Relaxed structures from a DFT study of Hf on Ge's site in GeO2 (P3121)

They can include metastable forms and reference structures, such as a clean host or a free molecule. Learned potentials proposed many of the starting structures, and made any amorphous part.

A periodic cell (23 Ge, 1 Hf and 48 O atoms, charge +3, net moment 1 μB), relaxed in DD-RSH-CAM with forces of up to 0.20 eV/Å left:
72
Lattice="-4.9875 -8.6387 0 -9.9751 0 0 0 0 -11.3487" pbc="T T T"
Ge -8.596 -6.318 -11.311
Ge -11.011 -2.047 -11.226
O -6.527 -0.282 -11.044
O -9.268 -4.838 -10.764
O -4.135 -4.687 -10.76
O -1.745 -0.552 -10.802
O -4.321 -7.455 -10.226
O -6.239 -2.937 -10.051
Hf -12.242 -7.546 -9.985
O -8.701 -7.411 -9.999
O -11.064 -3.05 -9.82
O -14.014 -8.567 -9.643
Ge -5.271 -4.235 -9.505
Ge -10.168 -4.428 -9.373
Ge -2.673 -0.031 -9.447
O -11.186 -5.818 -8.964
O -6.252 -5.543 -8.993
O -3.694 -1.282 -8.893
O -11.787 -8.123 -8.186
O -6.689 -8.136 -8.133
O -4.307 -3.856 -8.144
O -9.204 -4.24 -7.961
Ge -6.099 -6.606 -7.647
Ge -3.681 -2.37 -7.576
Ge -11.093 -6.786 -7.415
O -4.474 -6.723 -7.105
O -2.109 -2.68 -6.961
O -9.478 -6.986 -6.93
Ge -8.711 -3.398 -6.576
O -7.056 -3.066 -6.543
O -6.984 -6.034 -6.26
O -4.585 -1.739 -6.257
O -11.958 -6.024 -6.161
O -9.581 -2.021 -6.111
Ge -8.53 -6.384 -5.658
Ge -3.625 -6.267 -5.688
Ge -1.265 -2.021 -5.639
Ge -6.086 -2.049 -5.524
O -9.143 -4.691 -5.246
O -6.803 -0.544 -5.159
O -1.801 -0.473 -5.155
O -4.142 -4.772 -4.997
O -13.751 -7.401 -4.409
O -11.274 -3.081 -4.266
O -8.664 -7.325 -4.24
O -5.922 -2.899 -4.02
Ge -10.177 -4.269 -3.752
Ge -2.719 -0.056 -3.772
Ge -7.763 -0.029 -3.829
Ge -5.165 -4.379 -3.704
O -11.106 -5.612 -3.264
O -6.319 -5.546 -3.258
O -3.598 -1.436 -3.222
O -8.741 -1.291 -3.209
O -11.726 -8.175 -2.534
O -9.094 -3.879 -2.506
O -6.747 -8.234 -2.428
O -4.054 -4.078 -2.2
Ge -11.069 -6.726 -1.955
Ge -6.239 -6.683 -1.955
Ge -8.555 -2.359 -1.875
Ge -3.47 -2.354 -1.794
O -4.564 -6.685 -1.558
O -6.935 -2.555 -1.37
O -9.542 -6.957 -1.259
O -1.94 -2.789 -1.179
Ge -3.736 -5.36 -0.903
O -12.132 -6.097 -0.639
O -7.028 -6.051 -0.58
O -9.435 -1.832 -0.498
O -4.422 -1.806 -0.518
Ge -6.074 -1.887 -0.048

A periodic cell (23 Ge, 1 Hf and 48 O atoms, charge +2), relaxed in DD-RSH-CAM with forces of up to 0.30 eV/Å left:
72
Lattice="-4.9875 -8.6387 0 -9.9751 0 0 0 0 -11.3487" pbc="T T T"
Ge -8.58 -6.344 -11.33
Ge -11.022 -2.1 -11.286
O -6.323 -0.354 -11.094
O -4.329 -4.493 -10.916
O -1.709 -0.598 -10.802
O -9.248 -4.882 -10.732
O -13.884 -8.274 -10.202
O -8.706 -7.465 -10.038
O -3.974 -6.865 -10.038
O -6.249 -2.877 -10.015
Hf -12.021 -7.724 -9.9
O -11.133 -3.138 -9.89
Ge -5.311 -4.202 -9.491
Ge -2.661 -0.07 -9.477
Ge -10.203 -4.472 -9.378
O -6.286 -5.521 -8.985
O -11.168 -5.872 -8.898
O -3.692 -1.299 -8.894
O -6.695 -8.137 -8.164
O -11.689 -8.224 -8.055
O -4.303 -3.869 -8.149
O -9.266 -4.209 -7.96
Ge -6.094 -6.615 -7.668
Ge -3.711 -2.373 -7.567
Ge -11.106 -6.802 -7.332
O -4.488 -6.786 -7.1
O -9.478 -6.952 -6.879
O -2.146 -2.669 -6.928
Ge -8.764 -3.378 -6.575
O -7.124 -2.988 -6.641
O -6.977 -6.016 -6.285
O -4.649 -1.709 -6.292
O -12.005 -6.027 -6.115
O -9.622 -1.998 -6.095
Ge -3.693 -6.254 -5.677
Ge -8.504 -6.346 -5.631
Ge -6.163 -2.007 -5.575
Ge -1.3 -2.002 -5.609
O -9.156 -4.664 -5.232
O -6.856 -0.496 -5.167
O -4.28 -4.747 -5.123
O -1.82 -0.447 -5.143
O -13.806 -7.384 -4.388
O -11.294 -3.081 -4.253
O -8.65 -7.279 -4.217
O -6.075 -2.904 -4.116
Ge -7.798 0 -3.813
Ge -10.204 -4.263 -3.709
Ge -5.174 -4.302 -3.727
Ge -2.729 -0.028 -3.741
O -6.303 -5.529 -3.292
O -11.134 -5.589 -3.186
O -3.614 -1.393 -3.233
O -8.744 -1.276 -3.168
O -11.756 -8.149 -2.527
O -9.063 -3.881 -2.518
O -6.722 -8.194 -2.436
O -4.095 -3.999 -2.413
Ge -6.207 -6.635 -1.989
Ge -11.108 -6.722 -1.886
Ge -3.459 -2.478 -1.896
Ge -8.519 -2.373 -1.859
O -4.547 -6.75 -1.534
O -6.893 -2.606 -1.39
O -9.526 -6.923 -1.298
O -1.867 -2.762 -1.31
O -6.998 -6.075 -0.57
O -4.316 -1.866 -0.562
O -9.399 -1.934 -0.456
O -12.078 -6.279 -0.436
Ge -3.833 -5.965 -0.231
Ge -5.957 -1.966 -0.102

A periodic cell (23 Ge, 1 Hf and 48 O atoms, charge +1, net moment 1 μB), relaxed in DD-RSH-CAM with forces of up to 0.30 eV/Å left:
72
Lattice="-4.9875 -8.6387 0 -9.9751 0 0 0 0 -11.3487" pbc="T T T"
Ge -8.62 -6.304 -11.343
Ge -11.076 -2.032 -11.316
O -6.722 -0.467 -10.925
O -9.227 -4.814 -10.764
O -4.261 -4.569 -10.838
O -1.645 -0.503 -10.755
O -13.98 -7.149 -10.237
O -8.661 -7.392 -10.021
O -11.207 -3.12 -9.989
O -6.224 -2.918 -10.017
Ge -2.653 -0.002 -9.452
Ge -10.222 -4.404 -9.426
Ge -5.249 -4.198 -9.448
Hf -7.793 -0.041 -9.422
O -11.219 -5.712 -8.908
O -6.196 -5.527 -8.931
O -3.667 -1.252 -8.884
O -8.823 -1.484 -8.781
O -6.639 -8.121 -8.153
O -4.229 -3.82 -8.131
O -11.683 -8.161 -7.974
O -9.285 -4.048 -8.02
Ge -6.092 -6.602 -7.583
Ge -11.031 -6.66 -7.468
Ge -3.619 -2.326 -7.548
Ge -8.678 -2.555 -7.441
O -4.44 -6.827 -7.121
O -9.414 -6.867 -6.98
O -7.026 -2.654 -6.987
O -2.024 -2.591 -6.987
O -11.953 -6.014 -6.173
O -6.937 -6.03 -6.206
O -4.543 -1.717 -6.238
O -9.501 -1.885 -6.1
Ge -13.581 -6.274 -5.7
Ge -6.138 -1.978 -5.67
Ge -8.544 -6.247 -5.636
Ge -1.165 -2.01 -5.62
O -4.243 -4.785 -5.145
O -9.175 -4.747 -5.095
O -6.767 -0.483 -5.122
O -1.73 -0.47 -5.134
O -13.727 -7.381 -4.393
O -8.661 -7.337 -4.311
O -11.259 -3.079 -4.282
O -6.176 -3.017 -4.305
Ge -10.19 -4.318 -3.77
Ge -5.196 -4.319 -3.796
Ge -7.746 -0.009 -3.795
Ge -2.71 -0.017 -3.801
O -11.174 -5.624 -3.26
O -6.265 -5.56 -3.282
O -3.676 -1.326 -3.268
O -8.747 -1.261 -3.187
O -11.774 -8.164 -2.446
O -6.739 -8.19 -2.449
O -9.246 -3.86 -2.41
O -4.19 -3.915 -2.441
Ge -6.208 -6.646 -1.964
Ge -11.107 -6.683 -1.921
Ge -8.609 -2.364 -1.877
Ge -3.56 -2.39 -1.928
O -4.561 -6.801 -1.455
O -6.98 -2.627 -1.399
O -9.531 -6.928 -1.312
O -1.967 -2.615 -1.335
O -7.025 -6.055 -0.578
O -12.018 -5.992 -0.601
O -4.455 -1.767 -0.601
O -9.449 -1.778 -0.481
Ge -3.7 -5.955 -0.271
Ge -6.075 -1.96 -0.105

A periodic cell (23 Ge, 1 Hf and 48 O atoms), relaxed in DD-RSH-CAM:
72
Lattice="-4.9875 -8.6387 0 -9.9751 0 0 0 0 -11.3487" pbc="T T T"
Ge -11.077 -2.026 -11.325
O -6.696 -0.473 -10.951
O -4.292 -4.62 -10.895
O -9.212 -4.803 -10.766
O -1.682 -0.509 -10.777
O -13.877 -7.189 -10.12
O -8.662 -7.381 -10.023
O -11.207 -3.117 -10.002
O -6.206 -2.951 -10.024
Ge -7.647 -8.638 -9.46
Ge -5.221 -4.248 -9.491
Hf -7.821 -0.003 -9.461
Ge -10.208 -4.388 -9.427
O -11.196 -5.683 -8.894
O -6.219 -5.519 -8.916
O -3.671 -1.259 -8.898
O -8.895 -1.449 -8.794
O -4.224 -3.835 -8.153
O -6.671 -8.127 -8.142
O -11.683 -8.166 -7.974
O -9.276 -4.019 -8.025
Ge -6.091 -6.611 -7.593
Ge -3.628 -2.34 -7.567
Ge -11.055 -6.668 -7.48
Ge -8.694 -2.505 -7.472
O -4.466 -6.855 -7.076
O -9.435 -6.866 -6.971
O -7.047 -2.634 -6.997
O -2.035 -2.587 -6.987
O -4.55 -1.73 -6.254
O -11.96 -6.01 -6.173
O -6.947 -6.035 -6.214
O -9.509 -1.871 -6.101
Ge -13.584 -6.276 -5.693
Ge -6.149 -1.97 -5.688
Ge -8.549 -6.248 -5.642
Ge -1.169 -2.007 -5.622
O -4.246 -4.781 -5.152
O -9.18 -4.754 -5.086
O -6.759 -0.476 -5.118
O -1.731 -0.469 -5.123
O -13.718 -7.377 -4.379
O -8.66 -7.335 -4.315
O -11.254 -3.082 -4.289
O -6.195 -3.023 -4.333
Ge -7.686 -8.637 -3.786
Ge -10.195 -4.324 -3.763
Ge -5.205 -4.313 -3.807
Ge -7.732 0 -3.785
O -6.261 -5.557 -3.28
O -3.668 -1.305 -3.259
O -11.182 -5.617 -3.238
O -8.728 -1.263 -3.19
O -11.746 -8.162 -2.453
O -4.191 -3.883 -2.484
O -6.721 -8.167 -2.447
O -9.236 -3.857 -2.417
Ge -11.137 -6.668 -1.882
Ge -6.155 -6.631 -1.946
Ge -8.595 -2.364 -1.876
Ge -3.558 -2.389 -1.931
O -4.522 -6.773 -1.464
O -6.972 -2.635 -1.397
O -1.957 -2.603 -1.355
O -9.538 -6.908 -1.317
O -7.024 -6.051 -0.583
O -12.035 -6.003 -0.574
O -4.446 -1.77 -0.603
O -9.452 -1.784 -0.492
Ge -3.706 -6.134 -0.095
Ge -6.065 -1.971 -0.093
Ge -8.617 -6.298 -0.004

A periodic cell (23 Ge, 1 Hf and 48 O atoms, charge +1, net moment 1 μB), relaxed in DD-RSH-CAM with forces of up to 0.40 eV/Å left:
72
Lattice="-4.9875 -8.6387 0 -9.9751 0 0 0 0 -11.3487" pbc="T T T"
Ge -11.003 -2.006 -11.292
O -6.609 -0.506 -11.025
O -4.265 -4.616 -10.843
O -9.158 -4.809 -10.741
O -1.55 -0.484 -10.718
O -13.934 -7.27 -10.24
O -8.678 -7.439 -10.078
O -11.131 -3.106 -9.995
O -6.159 -2.928 -10.019
Hf -8.214 -0.355 -10.014
Ge -5.225 -4.258 -9.452
Ge -2.664 -0.024 -9.473
Ge -10.17 -4.406 -9.421
O -11.231 -5.683 -8.966
O -6.264 -5.515 -8.926
O -3.64 -1.325 -8.949
O -8.909 -1.454 -8.646
O -11.823 -8.205 -8.362
O -6.745 -8.129 -8.126
O -4.236 -3.855 -8.107
O -9.284 -4.063 -7.988
Ge -11.166 -6.681 -7.586
Ge -6.201 -6.599 -7.59
Ge -3.629 -2.346 -7.564
Ge -8.694 -2.568 -7.37
O -9.589 -6.938 -7
O -4.595 -6.851 -7.048
O -2.045 -2.589 -6.952
O -7.044 -2.709 -6.926
O -12.083 -6.181 -6.256
O -7.108 -6.017 -6.255
O -4.571 -1.661 -6.299
O -9.507 -1.941 -6.002
Ge -8.699 -6.26 -5.672
Ge -3.726 -6.293 -5.685
Ge -6.136 -1.961 -5.668
Ge -1.192 -1.981 -5.59
O -6.842 -0.47 -5.183
O -9.283 -4.754 -5.083
O -4.242 -4.756 -5.142
O -1.726 -0.416 -5.149
O -13.775 -7.372 -4.354
O -8.748 -7.351 -4.347
O -6.098 -2.921 -4.251
O -11.286 -3.014 -4.219
Ge -12.717 -8.6 -3.796
Ge -7.689 -8.586 -3.815
Ge -5.144 -4.256 -3.765
Ge -10.202 -4.246 -3.711
O -6.252 -5.462 -3.258
O -3.607 -1.294 -3.267
O -11.191 -5.535 -3.193
O -8.698 -1.196 -3.084
O -11.697 -8.123 -2.501
O -6.728 -8.098 -2.48
O -4.072 -3.875 -2.466
O -9.226 -3.769 -2.36
Ge -6.14 -6.58 -1.964
Ge -3.41 -2.377 -1.959
Ge -11.115 -6.636 -1.885
Ge -8.477 -2.328 -1.828
O -4.495 -6.719 -1.509
O -6.864 -2.657 -1.376
O -1.783 -2.53 -1.383
O -9.506 -6.863 -1.346
O -12.016 -6.011 -0.555
O -6.984 -6.049 -0.565
O -4.272 -1.799 -0.584
O -9.276 -1.678 -0.322
Ge -3.697 -6.099 -0.121
Ge -5.891 -2.001 -0.101
Ge -8.585 -6.303 -0.014

A periodic cell (24 Ge and 48 O atoms), relaxed in HSE06 with forces of up to 0.36 eV/Å left:
72
Lattice="-4.9875 -8.6387 0 -9.9751 0 0 0 0 -11.3487" pbc="T T T"
Ge -13.587 -6.267 -11.329
Ge -8.602 -6.269 -11.31
Ge -11.103 -1.961 -11.32
Ge -6.106 -1.959 -11.317
O -9.195 -4.724 -10.786
O -4.249 -4.738 -10.803
O -6.72 -0.417 -10.804
O -1.735 -0.423 -10.792
O -11.247 -3.038 -9.958
O -13.697 -7.314 -9.95
O -8.731 -7.335 -9.94
O -6.241 -3.012 -9.936
Ge -12.691 -8.628 -9.43
Ge -10.204 -4.319 -9.426
Ge -5.223 -4.322 -9.42
Ge -2.726 -0.004 -9.422
O -11.206 -5.64 -8.922
O -6.244 -5.626 -8.9
O -8.735 -1.281 -8.901
O -3.751 -1.306 -8.908
O -11.696 -8.23 -8.057
O -6.722 -8.23 -8.051
O -4.218 -3.913 -8.057
O -9.239 -3.881 -8.046
Ge -11.078 -6.692 -7.54
Ge -6.104 -6.694 -7.531
Ge -3.611 -2.372 -7.537
Ge -8.597 -2.346 -7.539
O -9.442 -6.925 -7.008
O -4.462 -6.933 -7.018
O -6.962 -2.612 -7.017
O -1.968 -2.589 -7.02
O -6.949 -6.051 -6.151
O -11.94 -6.036 -6.177
O -4.468 -1.731 -6.163
O -9.446 -1.728 -6.144
Ge -13.575 -6.281 -5.651
Ge -8.591 -6.276 -5.633
Ge -11.092 -1.954 -5.64
Ge -6.108 -1.97 -5.644
O -9.19 -4.73 -5.122
O -4.219 -4.746 -5.126
O -6.72 -0.433 -5.115
O -1.73 -0.416 -5.114
O -13.712 -7.342 -4.276
O -8.738 -7.345 -4.264
O -11.23 -3.028 -4.277
O -6.24 -3.039 -4.275
Ge -10.193 -4.321 -3.762
Ge -5.213 -4.342 -3.755
Ge -7.71 -0.009 -3.748
Ge -2.734 -0.015 -3.747
O -11.204 -5.641 -3.263
O -6.229 -5.653 -3.239
O -8.738 -1.304 -3.219
O -3.748 -1.332 -3.246
O -11.711 -8.224 -2.377
O -6.748 -8.244 -2.363
O -9.221 -3.909 -2.376
O -4.233 -3.933 -2.37
Ge -11.093 -6.682 -1.873
Ge -6.114 -6.709 -1.858
Ge -8.603 -2.375 -1.851
Ge -3.617 -2.39 -1.866
O -4.481 -6.961 -1.324
O -9.47 -6.931 -1.317
O -6.963 -2.612 -1.336
O -1.975 -2.609 -1.348
O -11.971 -5.99 -0.536
O -6.966 -6.038 -0.495
O -9.458 -1.732 -0.477
O -4.466 -1.733 -0.495

A periodic cell (24 Ge and 48 O atoms), relaxed in DD-RSH-CAM with forces of up to 0.25 eV/Å left:
72
Lattice="-4.9875 -8.6387 0 -9.9751 0 0 0 0 -11.3487" pbc="T T T"
Ge -13.591 -6.307 -11.314
Ge -8.614 -6.295 -11.31
Ge -11.105 -1.975 -11.315
Ge -6.108 -1.986 -11.315
O -9.211 -4.787 -10.757
O -4.235 -4.804 -10.758
O -6.709 -0.481 -10.76
O -1.728 -0.47 -10.752
O -13.638 -7.371 -9.966
O -8.687 -7.366 -9.967
O -11.201 -3.057 -9.984
O -6.195 -3.057 -9.974
Ge -10.192 -4.323 -9.424
Ge -5.201 -4.338 -9.418
Ge -7.667 -0.018 -9.412
Ge -2.707 -0.011 -9.416
O -11.177 -5.615 -8.882
O -6.201 -5.617 -8.87
O -8.678 -1.284 -8.856
O -3.707 -1.293 -8.876
O -11.676 -8.195 -8.079
O -6.732 -8.185 -8.07
O -9.233 -3.854 -8.081
O -4.231 -3.869 -8.079
Ge -11.092 -6.68 -7.535
Ge -6.116 -6.682 -7.525
Ge -8.619 -2.364 -7.515
Ge -3.63 -2.361 -7.531
O -9.489 -6.894 -6.97
O -4.509 -6.921 -6.982
O -7.021 -2.617 -6.958
O -2.025 -2.582 -6.975
O -11.991 -6.071 -6.204
O -6.995 -6.065 -6.185
O -9.507 -1.75 -6.181
O -4.525 -1.748 -6.199
Ge -13.595 -6.303 -5.649
Ge -8.604 -6.277 -5.633
Ge -6.125 -1.989 -5.635
Ge -1.14 -1.97 -5.636
O -9.198 -4.762 -5.097
O -4.227 -4.798 -5.098
O -6.731 -0.483 -5.086
O -1.743 -0.463 -5.088
O -13.678 -7.368 -4.302
O -8.69 -7.346 -4.289
O -6.193 -3.057 -4.291
O -11.196 -3.045 -4.297
Ge -10.178 -4.314 -3.758
Ge -5.189 -4.336 -3.752
Ge -7.698 -0.011 -3.748
Ge -2.714 0.001 -3.749
O -11.156 -5.618 -3.23
O -6.18 -5.617 -3.191
O -8.698 -1.284 -3.187
O -3.714 -1.282 -3.207
O -11.713 -8.178 -2.412
O -6.736 -8.188 -2.403
O -9.221 -3.86 -2.405
O -4.21 -3.868 -2.421
Ge -11.103 -6.67 -1.873
Ge -3.617 -2.359 -1.869
Ge -6.117 -6.689 -1.849
Ge -8.611 -2.359 -1.849
O -9.512 -6.921 -1.284
O -4.524 -6.944 -1.278
O -7.004 -2.591 -1.301
O -2.01 -2.57 -1.316
O -12.015 -6.021 -0.568
O -7.014 -6.064 -0.525
O -9.493 -1.754 -0.504
O -4.505 -1.762 -0.524

A periodic cell (23 Ge, 1 Hf and 48 O atoms, charge +4, net moment 2 μB), relaxed in HSE06 with forces of up to 0.19 eV/Å left:
72
Lattice="-4.9875 -8.6387 0 -9.9751 0 0 0 0 -11.3487" pbc="T T T"
Ge -8.563 -6.171 -11.279
Ge -11.057 -1.895 -11.286
O -6.66 -0.452 -11.065
O -9.15 -4.647 -10.753
O -1.858 -0.394 -10.844
O -4.141 -4.683 -10.723
Hf -11.181 -7.442 -10.321
O -13.789 -7.628 -9.97
O -8.962 -7.407 -10.011
O -6.33 -3.044 -9.951
O -11.04 -2.828 -9.804
O -9.098 -0.033 -9.488
Ge -5.298 -4.332 -9.438
Ge -10.098 -4.19 -9.351
Ge -2.824 -0.065 -9.43
O -6.285 -5.703 -9.026
O -11.096 -5.616 -9.002
O -3.853 -1.362 -8.964
O -11.487 -8.046 -8.489
O -6.88 -8.204 -8.066
O -9.06 -4.108 -7.98
O -4.324 -3.965 -8.05
Ge -6.168 -6.691 -7.591
Ge -3.685 -2.423 -7.583
Ge -11.098 -6.695 -7.497
O -4.525 -6.925 -7.093
O -2.026 -2.64 -7.098
O -9.482 -6.928 -6.929
O -6.948 -3.033 -6.556
Ge -8.633 -3.284 -6.546
O -12.019 -6.018 -6.224
O -6.973 -6.008 -6.187
O -4.461 -1.72 -6.193
O -9.53 -1.892 -6.096
Ge -3.685 -6.312 -5.708
Ge -1.261 -1.956 -5.708
Ge -8.559 -6.341 -5.607
Ge -6 -2.018 -5.484
O -9.124 -4.601 -5.228
O -6.754 -0.484 -5.208
O -1.821 -0.395 -5.206
O -4.213 -4.771 -5.074
O -13.772 -7.382 -4.338
O -11.375 -3.034 -4.321
O -8.724 -7.297 -4.166
O -5.948 -2.895 -3.96
Ge -7.761 -0.057 -3.854
Ge -10.238 -4.198 -3.786
Ge -2.769 -0.083 -3.79
Ge -5.201 -4.421 -3.715
O -11.107 -5.658 -3.43
O -6.354 -5.621 -3.26
O -3.699 -1.457 -3.256
O -8.725 -1.382 -3.29
O -11.701 -8.236 -2.522
O -6.789 -8.341 -2.388
O -9.272 -3.913 -2.398
O -4.063 -4.153 -2.2
Ge -11.114 -6.699 -2.067
Ge -6.216 -6.783 -1.964
Ge -8.608 -2.374 -1.864
Ge -3.532 -2.39 -1.811
O -4.551 -6.828 -1.469
O -7.01 -2.785 -1.347
O -1.948 -2.744 -1.216
O -9.799 -6.972 -0.937
Ge -3.775 -5.426 -0.849
O -12.103 -6.062 -0.667
O -6.995 -6.09 -0.561
O -4.485 -1.868 -0.496
O -9.455 -1.643 -0.532
Ge -6.155 -2.068 -0.022

A periodic cell (23 Ge, 1 Hf and 48 O atoms, charge +4), relaxed in DD-RSH-CAM with forces of up to 0.30 eV/Å left:
72
Lattice="-4.9875 -8.6387 0 -9.9751 0 0 0 0 -11.3487" pbc="T T T"
Ge -8.582 -6.212 -11.288
Ge -11.066 -1.928 -11.265
O -6.622 -0.469 -11.044
O -1.86 -0.455 -10.802
O -9.172 -4.725 -10.724
O -4.141 -4.703 -10.733
Hf -11.187 -7.453 -10.318
O -13.704 -7.616 -10.07
O -8.953 -7.443 -10.045
O -6.289 -3.075 -10.019
O -10.997 -2.877 -9.822
O -14.059 -8.548 -9.47
Ge -5.27 -4.322 -9.46
Ge -2.822 -0.061 -9.431
Ge -10.078 -4.22 -9.341
O -6.227 -5.675 -9.016
O -11.062 -5.626 -8.979
O -3.821 -1.337 -8.924
O -11.481 -8.016 -8.496
O -6.896 -8.135 -8.109
O -4.332 -3.912 -8.09
O -9.065 -4.088 -7.978
Ge -6.18 -6.66 -7.603
Ge -3.703 -2.407 -7.574
Ge -11.11 -6.685 -7.5
O -4.578 -6.893 -7.054
O -2.078 -2.629 -7.056
O -9.528 -6.892 -6.901
Ge -8.653 -3.318 -6.53
O -6.995 -3.049 -6.47
O -12.066 -6.051 -6.261
O -7.026 -6.011 -6.237
O -4.518 -1.756 -6.212
O -9.575 -1.965 -6.092
Ge -3.695 -6.328 -5.702
Ge -1.279 -1.991 -5.691
Ge -8.571 -6.346 -5.619
Ge -6.014 -2.044 -5.461
O -9.135 -4.629 -5.228
O -6.75 -0.534 -5.156
O -1.831 -0.454 -5.185
O -4.199 -4.821 -5.026
O -13.733 -7.407 -4.367
O -11.34 -3.066 -4.329
O -8.679 -7.312 -4.207
O -5.875 -2.903 -3.96
Ge -10.214 -4.21 -3.793
Ge -7.744 -0.053 -3.843
Ge -2.748 -0.078 -3.794
Ge -5.165 -4.416 -3.696
O -11.057 -5.643 -3.39
O -8.697 -1.346 -3.254
O -6.319 -5.579 -3.23
O -3.638 -1.441 -3.225
O -11.709 -8.186 -2.54
O -6.774 -8.284 -2.435
O -9.253 -3.863 -2.442
O -4.052 -4.134 -2.196
Ge -11.126 -6.682 -2.055
Ge -6.223 -6.752 -1.973
Ge -8.623 -2.353 -1.867
Ge -3.524 -2.386 -1.811
O -4.584 -6.758 -1.468
O -7.045 -2.729 -1.337
O -1.984 -2.74 -1.17
O -9.838 -6.948 -0.925
Ge -3.77 -5.4 -0.862
O -12.131 -6.06 -0.7
O -7.048 -6.133 -0.592
O -9.503 -1.677 -0.554
O -4.513 -1.887 -0.543
Ge -6.152 -2.067 -0.043

A periodic cell (23 Ge, 1 Hf and 48 O atoms, charge +2), relaxed in r2SCAN with forces of up to 0.39 eV/Å left:
72
Lattice="-4.9875 -8.6387 0 -9.9751 0 0 0 0 -11.3487" pbc="T T T"
Ge -8.564 -6.304 -11.32
Ge -10.995 -2.051 -11.298
O -6.296 -0.272 -11.126
O -4.358 -4.401 -10.939
O -1.718 -0.491 -10.886
O -9.281 -4.782 -10.808
O -13.937 -8.298 -10.262
O -8.775 -7.399 -9.957
O -4.036 -6.818 -9.992
Hf -12.068 -7.723 -9.885
O -6.324 -2.81 -9.937
O -11.223 -3.065 -9.844
Ge -5.376 -4.205 -9.464
Ge -2.699 -0.076 -9.483
Ge -10.256 -4.452 -9.383
O -6.402 -5.564 -9.012
O -3.772 -1.366 -8.983
O -11.233 -5.893 -8.915
O -6.693 -8.251 -8.095
O -4.319 -3.971 -8.075
O -11.702 -8.313 -8.049
O -9.257 -4.279 -7.949
Ge -6.081 -6.663 -7.659
Ge -3.685 -2.41 -7.576
Ge -11.08 -6.86 -7.318
O -4.403 -6.842 -7.158
O -2.046 -2.711 -7.007
O -9.388 -7.048 -6.932
O -7.037 -2.969 -6.765
Ge -8.724 -3.348 -6.589
O -6.889 -5.987 -6.209
O -4.542 -1.64 -6.24
O -9.536 -1.889 -6.087
O -11.92 -5.998 -6.05
Ge -3.673 -6.218 -5.68
Ge -8.484 -6.342 -5.613
Ge -6.136 -1.957 -5.601
Ge -1.273 -1.951 -5.632
O -9.146 -4.632 -5.225
O -4.281 -4.644 -5.19
O -6.856 -0.391 -5.239
O -1.835 -0.348 -5.203
O -13.886 -7.327 -4.323
O -11.353 -3.036 -4.226
O -8.75 -7.256 -4.146
O -6.189 -2.876 -4.095
Ge -12.821 -8.634 -3.815
Ge -10.237 -4.262 -3.678
Ge -5.225 -4.301 -3.736
Ge -2.788 -0.048 -3.739
O -6.376 -5.587 -3.352
O -3.713 -1.465 -3.308
O -11.238 -5.621 -3.217
O -8.811 -1.338 -3.223
O -11.75 -8.263 -2.463
O -6.736 -8.312 -2.375
O -4.107 -4.088 -2.368
O -9.056 -3.978 -2.432
Ge -6.203 -6.691 -1.992
Ge -11.097 -6.762 -1.869
Ge -3.435 -2.512 -1.902
Ge -8.475 -2.402 -1.844
O -4.486 -6.835 -1.58
O -9.437 -6.959 -1.364
O -1.768 -2.796 -1.386
O -6.792 -2.664 -1.424
O -6.912 -6.041 -0.51
O -4.212 -1.804 -0.507
O -12.04 -6.247 -0.377
O -9.295 -1.887 -0.372
Ge -3.851 -5.926 -0.25
Ge -5.911 -1.934 -0.077
